{"formula": "orthorhombic InAl2As3", "sg": "C222, no. 21", "case": "+1.6% uniaxial deformation along [010], cell otherwise fixed", "xc": "HSE06@PBE", "calculated electronic band gap [eV]": 1.67}
{"formula": "rock-salt TiN", "sg": "Fm-3m, no. 225", "case": "[110]–[001] shear strain: +5.4%", "measured": "unstrained TiN (rock-salt (B1), Fm-3m): band gap 0 eV (a metal, no gap)", "xc": "revTPSS", "calculated electronic band gap [eV]": 0.00}
{"formula": "monoclinic TiSiN2O", "sg": "P2_1, no. 4", "case": "(001) in-plane biaxial strain of +3%", "xc": "LDA", "calculated electronic band gap [eV]": 2.34}
{"formula": "monoclinic SnCdO2", "sg": "Pm, no. 6", "xc": "HSE06@PBE", "calculated electronic band gap [eV]": 0.77}
{"formula": "Ni2AgSn", "sg": "Fm-3m", "case": "+1.5% uniaxial strain along [111]", "xc": "WC", "calculated electronic band gap [eV]": 0.00}
{"formula": "tetragonal LaLuAl2O6", "sg": "I-42m, no. 121", "case": "(001) in-plane biaxial strain of +3%", "xc": "PBEsol0", "calculated electronic band gap [eV]": 6.29}
{"formula": "tetragonal Sr2AlTaO6", "sg": "P4/mmm, no. 123", "xc": "WC", "calculated electronic band gap [eV]": 1.07}
{"formula": "cubic BaSrZr2O6", "sg": "Fm-3m, no. 225", "xc": "r2SCAN", "calculated electronic band gap [eV]": 3.89}
{"formula": "monoclinic Bi2ScAlO6", "sg": "C2/m, no. 12", "xc": "PBEsol", "calculated electronic band gap [eV]": 1.45}
{"formula": "monoclinic Sn3GeSi2N8", "sg": "Pm, no. 6", "case": "under 2 GPa", "xc": "mBJ+SOC", "calculated electronic band gap [eV]": 2.45}
{"formula": "tetragonal InY2AlN4", "sg": "P-4m2, no. 115", "case": "uniaxial [100] strain of +1%", "xc": "HSE06@PBE", "calculated electronic band gap [eV]": 1.20}
{"formula": "orthorhombic VNbO4", "sg": "Pmmm, no. 47", "case": "FM", "xc": "PBE", "calculated electronic band gap [eV]": 0.00}
{"formula": "Cd4Se3Te", "sg": "P3m1", "xc": "PBEsol", "remark": "doubtful: the gap is so narrow that the bands may be crossed or inverted", "calculated electronic band gap [eV]": 0.05}
{"formula": "rhombohedral RbTaO3", "sg": "R3m, no. 160", "xc": "GW (G0W0 from PBE)", "calculated electronic band gap [eV]": 3.74}
{"formula": "monoclinic SnGa4Se7", "sg": "Pc, no. 7", "measured": "band gap 2.55 eV", "xc": "GLLB-SC", "calculated electronic band gap [eV]": 2.76}
{"formula": "Cs2SnF6", "sg": "Fm-3m", "xc": "GW (G0W0 from PBEsol)", "calculated electronic band gap [eV]": 9.80}
{"formula": "trigonal In2GaAs3", "sg": "P3m1, no. 156", "case": "P3m1 site ordering, fraction of unlike pairs = 17%", "xc": "PBE0", "remark": "doubtful: the cells may be in different spin or electronic states, so their differences needn't come from the stated change", "calculated electronic band gap [eV]": 0.82}
{"formula": "Ga4TeSe3", "sg": "P3m1", "case": "+0.75% uniaxial strain along [11-20]", "xc": "rev-vdW-DF2", "remark": "doubtful: the gap is so narrow that the bands may be crossed or inverted", "calculated electronic band gap [eV]": 0.13}
{"formula": "trigonal Se", "measured": "band gap 1.79 eV (hexagonal (grey, metallic), 300 K)", "xc": "LDA", "calculated electronic band gap [eV]": 0.36}
{"formula": "tetragonal ScNbO4", "sg": "P-4m2, no. 115", "measured": "ScNbO4 (P2/c): optical gap 4.8 eV (from a fit with excitons, not a Tauc plot, at room temperature, by diffuse reflectance, on a powder)", "xc": "r2SCAN", "calculated electronic band gap [eV]": 2.30}
{"formula": "tetragonal CdZrO2Br2", "sg": "P4mm, no. 99", "case": "under 1 GPa", "xc": "HSE06@PBE", "calculated electronic band gap [eV]": 2.94}
{"formula": "trigonal ordered Mg0.5Zn0.5O", "sg": "P3m1, no. 156", "case": "P3m1 site ordering, fraction of unlike pairs = 50%", "measured": "Mg0.5Zn0.5O (alloy, P63mc): band gap 4.5 eV (film)", "xc": "AM05+U", "calculated electronic band gap [eV]": 2.40}
{"formula": "monoclinic TaNbO5", "sg": "Cm, no. 8", "xc": "RPBE", "calculated electronic band gap [eV]": 2.14}
{"formula": "monoclinic In4Ga4P5As3", "sg": "Cm, no. 8", "case": "Cm site ordering, fraction of unlike pairs = 50%", "xc": "HSE06@PBE", "calculated electronic band gap [eV]": 0.95}